CoZn2 (P-3m1); PET-OMat-S (machine-learned potential); mean atomic volume 13.1 Å3/atom
MnPd<sub>8</sub> (I4/mmm, No. 139); r2SCAN+rVV10; magnetization M 0.75 μ_B/atom
ZnS (P63mc); optB88-vdW; calculated minimum direct band gap 2.051 eV; vs lab value: ZnS (zincblende, F-43m): band gap 3.7 eV (300 K)
BeO (P4<sub>2</sub>/mnm, No. 136); r²SCAN; wavenumber of the lowest-lying optical phonon at the Brillouin zone centre (negative if imaginary) 188.8 cm⁻¹; average electronic part of the relative permittivity 2.878; polarization-averaged long-wavelength refractive index 1.696; birefringence (n<sub>e</sub> − n<sub>o</sub>) -0.014; vs lab value: BeO (P63mc): electronic permittivity 2.9 (square of refractive index); BeO (bromellite, P63mc): size of the birefringence 0.015 (at 589 nm); BeO (hexagonal, P63mc): refractive index 1.719 (293 K)
K<sub>4</sub>Au<sub>4</sub>Se<sub>2</sub>TeS (Imm2, No. 44); HSE; E<sub>f</sub> -0.80 eV per atom
Ga<sub>2</sub>B<sub>5</sub>As<sub>2</sub>Sb<sub>5</sub> (R3m, No. 160); GGA-PBEsol; mean atomic volume 19.1 Å3/atom
Ba<sub>2</sub>BiTaO<sub>6</sub> (C2/m, No. 12); DD-RSH-CAM; calculated minimum direct band gap 4.310 eV; vs lab value: Ba2BiTaO6 (R-3): band gap 3.2 eV (film, 40 nm, optical absorption)
MgNb2O6 (Pbcn); r²SCAN; static dielectric constant κ 21.7; vs lab value: static permittivity 21.4 (ceramic, microwave frequency)
ScSb3SeTe5 (R3m); rVV10 (remark: doubtful: the gap is so narrow that the bands may be inverted); conduction-band effective mass 0.38 mₑ
NaLiCuPS<sub>4</sub> (I-4, No. 82), +1.6% (001) biaxial strain; r²SCAN (remark: without LO-TO splitting); highest-frequency Γ mode without LO–TO splitting 521 cm⁻¹
K<sub>2</sub>MgI<sub>4</sub> (I4/mmm, No. 139); r²SCAN; average electronic part of the relative permittivity 3.131; polarization-averaged long-wavelength refractive index 1.769; birefringence (n<sub>e</sub> − n<sub>o</sub>) -0.026
La<sub>2</sub>ZnPdO<sub>6</sub> (R-3, No. 148); GGA-PBEsol; bulk elastic modulus 166 GPa
Ge<sub>3</sub>Sn<sub>6</sub>C (R3m, No. 160), under 1.5 GPa; GGA-PBEsol; mean atomic volume 26.5 Å3/atom
CdGa<sub>4</sub>P<sub>4</sub>S (R3m, No. 160); GGA-PBEsol; static dielectric constant κ 12.3
BaCoSO (P2<sub>1</sub>/m, No. 11); GGA-PBEsol; mean atomic volume 17.9 Å3/atom
SrPt<sub>2</sub>Ag<sub>3</sub> (P6/mmm, No. 191); r²SCAN; volumetric mass density 10.99 g cm⁻³; avg. NN distance r<sub>NN</sub> 2.847 Å; cell parameter a 5.550 Å; cell length c 4.538 Å; mean distance between the silver site and the 8 closest atoms 2.776 Å
CuBiS<sub>2</sub> (R-3m, No. 166); GGA-PBEsol; mean atomic volume 26.7 Å3/atom; vs lab value: CuBiS2 (Pnma): volume 21.81 Å³/atom (diffraction)
HfV<sub>2</sub>O (Cmmm, No. 65); LAK; magnetization M 0.28 μ_B/atom
WMo<sub>2</sub>Si<sub>6</sub> (C222, No. 21); mBEEF; mean atomic volume 13.1 Å3/atom
Rb2ThPbS4 (P2/m); GGA-PBEsol; static dielectric constant κ 16.5
L12 TaRh3 (Pm-3m); PET-OMAD-S (machine-learned potential); mean atomic volume 14.2 Å3/atom; vs lab value: volume 14.38 Å³/atom (diffraction)
monoclinic Ga<sub>2</sub>S<sub>3</sub> (Cc, No. 9); WC; mean atomic volume 21.5 Å3/atom; vs lab value: volume 21.34 Å³/atom (294 K, diffraction)
AgCuCdSiSe<sub>4</sub> (I-4, No. 82), under uniaxial strain of +3.6% in the [110] direction, other dimensions fixed; HSE; calculated minimum direct band gap 1.205 eV; ΔE vs. the undeformed cell 8.693 meV/atom; uniaxial stress σ (positive in tension) 3.094 GPa
In4AlBi4Sb (P1); GGA-PBEsol; D(E) averaged from about 0.4 eV below to about 0.4 eV above E<sub>F</sub> 0.089 states/eV per atom; ΔH<sub>mix</sub> relative to In<sub>4</sub>AlSb<sub>5</sub> (I-4) and In<sub>4</sub>AlBi<sub>5</sub> (I-4) 1.381 meV/atom
MnP-type NiSi (Pnma); LDA; mean atomic volume 11.5 Å3/atom; vs lab value: volume 12.09 Å³/atom (diffraction)
BaCa<sub>3</sub>SbTe<sub>2</sub>Cl (Immm, No. 71); LDA (remark: doubtful: it includes the strain energy of another functional's geometry); ΔH<sub>mix</sub> relative to Ba<sub>4</sub>SbTe<sub>2</sub>Cl (I4/mmm) and Ca<sub>4</sub>SbTe<sub>2</sub>Cl (I4/mmm) 35.53 meV/atom
Cs<sub>2</sub>Rb<sub>2</sub>NaAg<sub>3</sub>S<sub>4</sub> (Fmm2, No. 42); r²SCAN; calculated band gap 1.55 eV
Ba<sub>2</sub>HgCu (R3m, No. 160); GGA-PBEsol; E<sub>f</sub> -0.24 eV per atom
hcp Pt (P63/mmc); SevenNet-0 (machine-learned potential) (remark: without LO-TO splitting); highest-frequency Γ mode without LO–TO splitting 121 cm⁻¹
Al4AsS3 (I4/mmm), +3.6% uniaxial strain along [001], other dimensions held; HSEsol; calculated band gap 0.00 eV
CsLi<sub>2</sub>F<sub>3</sub> (I4/mmm, No. 139); evGW@r2SCAN; calculated minimum direct band gap 12.47 eV
ScAlB<sub>2</sub>N<sub>4</sub> (Pm, No. 6); r²SCAN; conduction-band effective mass 1.90 mₑ